crystal	space group	case	theory	remark	result	experiment
Mg2Sn2Se3Te3	Cm	-	PBEsol	-	formation enthalpy -0.48 eV atom⁻¹	-
silica	C222_1, No. 20	-	r²SCAN	-	d_max from Si to its first coordination shell 1.614 Å	-
LiNa2SbI6	P4/m, No. 83	-	SevenNet-l3i5+D3(BJ) (machine-learned potential)	-	formation enthalpy -1.03 eV atom⁻¹	-
ordered Ta0.5Nb0.5As0.25P0.75	Pmm2, No. 25	-	optB86b-vdW	doubtful: the k-mesh, or the interpolation on it, may be too coarse	density of states N(E) averaged over approximately EF ± 0.2 eV 0.122 states/eV per atom	-
ordered Sn0.2Si0.8C	R3m, No. 160	-	PBEsol	-	calculated minimum direct band gap 2.373 eV	-
Fe2CoNi	P4/mmm	-	PBE	-	magnetic moment per atom 1.97 μB/atom	-
TlGaSeTe	R3m, No. 160	[1-100], [0001] shear strain component = +2.4%	PBE+D3(BJ)	-	average nearest-neighbor distance ⟨dNN⟩ 2.656 Å; min. Ga–1NN distance 2.569 Å; d_max from Ga to its first coordination shell 2.631 Å	-
Ti4BNS2	P-3m1, No. 164	-	PET-OMat-S (machine-learned potential)	-	compression modulus 162 GPa	-
indium monotelluride	R3m, No. 160	constrained to the InSe lattice	PET-MAD-S 1.6+D3(BJ) (machine-learned potential)	-	lowest optical phonon frequency at Γ (imaginary shown as negative) 34.58 cm⁻¹	-
TiMo3CN3	P3m1	-	PET-OMAD-S (machine-learned potential)	-	elastic constant C44 200.0 GPa; Poisson's ratio from the Hill-averaged bulk and shear moduli 0.243; polycrystalline longitudinal sound velocity 8.399 km s⁻¹; vt (polycrystal) 4.891 km s⁻¹; elastic-constant Debye temperature TD 754.2 K	-
Co2Ni3Cu2	Cm, No. 8	+1.6% uniaxial deformation along [001], cell otherwise fixed	PBEsol	-	density of states N(E) averaged over approximately EF ± 0.2 eV 1.132 states/eV per atom; near-EF spin polarization -68.52 %; largest local spin magnetic moment μ_spin 1.683 Bohr magnetons; strain energy 2.584 meV/atom; uniaxial stress σ (positive in tension) 4.660 GPa	-
TaVN2	Imm2	-1.5% uniaxial strain along [010]	PET-OMAD-S (machine-learned potential)	-	atomic volume 9.5 A^3/atom	-
Na6SiWO8	P2, No. 3	-	r²SCAN	doubtful: it includes the strain energy of another functional's geometry	formation enthalpy -2.21 eV atom⁻¹	-
TaWTi6C8	P2/m, No. 10	ε_[010] = -1.5%, uniaxial	MACE-MPA-0 (machine-learned potential)	-	atomic volume 10.2 A^3/atom	-
PbSn3S4	R-3m	at 3 GPa	HSE06	doubtful: the step to a band edge, which was taken from another method's bands, may not hold here	calculated E_gap 0.00 eV	-
ordered Sc0.75Al0.25N	C2/m, No. 12	-	MACE-MPA-0 (machine-learned potential)	without LO-TO splitting	highest Γ-point phonon frequency 642 cm⁻¹	-
Fe7Pt8Ni	Cmmm	at 4 GPa	PBEsol	-	atomic volume 13.1 A^3/atom	-
CaZnO2	P-4m2, No. 115	(001)-plane biaxial strain: -1.5%	MACE-MPA-0+D3(BJ) (machine-learned potential)	-	lowest optical phonon frequency at Γ (imaginary shown as negative) 193.6 cm⁻¹	-
NiAs-type barium oxide	P6_3/mmc, No. 194	(0001)-plane biaxial strain: +1%	rigid-ion Morse (force field)	-	strain energy 1.343 meV/atom; average in-plane stress (σxx + σyy)/2 (tensile > 0) 1.016 GPa	-
magnesium germanium nitride	P3m1, No. 156	[1-100], [0001] shear strain component = +4.5%	PBE	-	lowest optical phonon frequency at Γ (imaginary shown as negative) 155.7 cm⁻¹	-
Lu4AlNbO10	Cc, No. 9	(100)-plane biaxial strain: -2.4%	r²SCAN	-	calculated E_gap 3.83 eV	-
nickel digermanide	Cmce, No. 64	(001)-plane biaxial strain: +1%	r²SCAN	-	d_max from Ge to its first coordination shell 3.085 Å; relative change in the (001) interplanar spacing -0.638 %	-
NaCsSe	P4/nmm, No. 129	-	MACE-MPA-0 (machine-learned potential)	-	atomic volume 41.9 A^3/atom	volume 33.56 Å³/atom (diffraction)
Sn2Si3	Imm2	+2.25% shear strain between [100] and [001]	GFN1-xTB (tight binding)	-	strain energy 1.419 meV/atom; shear stress component 0.757 GPa	-